Simulation summary

- CoIr2 (P63/mmc): r2SCAN average volume per atom 13 Å³ per atom
- triclinic Ag5 Au2 In5 O48 S12 (P-1, No. 2): HSE06 average volume per atom 15 Å³ per atom
- orthorhombic Cr1 O8 Si1 Te1 (C2221, No. 20): r²SCANh average volume per atom 16 Å³ per atom
- Al2AsP (I-42d): r²SCAN+rVV10 average volume per atom 22 Å³ per atom
- hexagonal Pt3 W1 (P-6m2, No. 187): r2SCAN average volume per atom 15 Å³ per atom
- tetragonal Ga4 Ge1 Sb2 Se1 (I-42m, No. 121): r²SCAN+rVV10 average volume per atom 26 Å³ per atom
- Cs10LiCu4Nb4AsTe20 (C2): r²SCAN+rVV10 average volume per atom 37 Å³ per atom
- lizardite (Mg3Si2O5(OH)4) (P31m, No. 157): HSE06 average volume per atom 10 Å³ per atom [lab value: volume 9.95 Å³/atom (diffraction)]
- triclinic Au1 Ca2 Cu6 O24 Pt7 (P-1, No. 2): r²SCAN+U average volume per atom 11 Å³ per atom
- cubic B6 O12 Te1 Zn4 (I-43m, No. 217): r2SCAN average volume per atom 10 Å³ per atom
- tetragonal Cd1 Hg2 Mg1 S4 (I-42m, No. 121): r²SCAN+rVV10 average volume per atom 25 Å³ per atom
- PrNi7 (C2/m): r2SCAN average volume per atom 13 Å³ per atom